DFT results

Experimentally, unstrained ZrB2 (P6/mmm) has a volume of 10.18 Å³/atom (diffraction). DFT (PBEsol) gives AlB2-type zirconium diboride (-0.8% biaxial strain parallel to (11$\bar{2}$0)) a volume of 9.9 Å³/atom. Experiment gives KLaS2 (R-3m) a volume of 28.79 Å³/atom (300 K, diffraction). DFT (PBEsol) predicts that rhombohedral potassium lanthanum sulfide (KLaS$_2$) (R$\bar{3}$m) has a volume of 28.2 Å³/atom.